According to the study of a defect in HSE06 (with r2SCAN+rVV10's lattice and size correction), a palladium-on-silver substitution (PdAg) in orthorhombic Ag$_{3}$AsSe$_{4}$ in Pmn2$_{1}$ has a defect's donor level by HSE06, below the conduction-band bottom of 0.80 eV, a defect's acceptor level by HSE06, above the valence-band top of 0.95 eV and a defect's deepest level by HSE06, from the nearer band edge of 0.25 eV.
At the r2SCANh level, Mg16Sn15SiP32 in I-4 shows a net moment of 0.00 μB/atom.
At the r2SCAN level, cubic Co$_{2}$Mn$_{3}$ in P4$_{1}$32 shows an energy of formation of -0.03 eV/atom.
According to HSE06, rhombohedral In$_{2}$Zn$_{3}$F$_{8}$ in R$\bar{3}$m has a calculated band gap of 3.52 eV.
According to r2SCAN+U, orthorhombic FeCu$_{2}$O$_{4}$ in Imma has a bulk modulus of 165 GPa.
At the r2SCAN, against HSE06's band edges level, Cu on Ca's site in Ca2Ge7O16 in P-4b2 shows a defect's donor level, below the conduction-band bottom of 4.18 eV, a defect's acceptor level, above the valence-band top of 3.60 eV and a defect's deepest level, from the nearer band edge of 1.46 eV.
According to r2SCAN+U, BaMnO3 in Pm-3m has a largest atomic moment of 2.60 μB, a magnetisation of 0.00 T and a lead of parallel spins over the best other order of -25 meV per magnetic atom. In experiments on BaMnO3 (hexagonal, P63/mmc), the ordered moment is 3 μB (for Mn, 1.8 K).
At the r2SCAN level, monoclinic Ba$_{24}$Cr$_{7}$O$_{48}$S in Cm shows a density of 4.59 g/cm³, an energy above competing phases of 21 meV/atom and a cohesive energy of 5.28 eV/atom.
At the r2SCAN level, orthorhombic CrAl$_{20}$Y$_{11}$O$_{48}$ in F222 (remark: the magnetic order is undecided) shows a net moment of 0.04 μB/atom.
At the r2SCAN level, trigonal PbAs$_{2}$O$_{6}$ in P$\bar{3}$1m shows a density of 6.57 g/cm³, an energy above competing phases of -67 meV/atom and a cohesive energy of 4.24 eV/atom. In the lab, PbAs2O6 (P-31m) shows a density of 6.42 g/cm³ (288 K).
At the LDA level, the (110) surface of Zr2PdSb3 in P-4m2 shows a surface energy of 1.20 J/m2.
At the the study of a defect (r2SCAN, against HSE06's band edges) level, Zr on As's site in Ag3AsS4 in Pmn21 shows a defect's formation energy in mid-gap, under the growth that favours it of 1.37 eV.
At the the study of adsorption in HSE06+D4 (starting from r2SCAN's structures) level, a (001)-oriented tetragonal CuTaTi surface in P4/nmm shows an adsorption energy of CO by HSE06+D4 of -1.53 eV.
At the r2SCAN level, a (010)-oriented monoclinic Zn$_{16}$HgMg$_{7}$S$_{24}$ surface in Pm shows a surface energy of 0.48 J/m2.
According to r2SCAN, orthorhombic SnFeMn$_{2}$ in Imm2 has a net moment of 0.00 μB/atom. When SnFeMn2 (alloy, P63/mmc) is measured, the saturation moment per atom is 1.045 μB (5 K, neutron powder diffraction).
At the the study of a defect in HSE06 (with r2SCAN+rVV10's lattice and size correction) level, silver at an interstitial site (Ag$_{\mathrm{i}}$) in rhombohedral PrCsSe$_{2}$ in R$\bar{3}$m (remark: 4f levels left out) shows a defect's donor level by HSE06, below the conduction-band bottom of 0.12 eV and a defect's deepest level by HSE06, from the nearer band edge of 0.12 eV.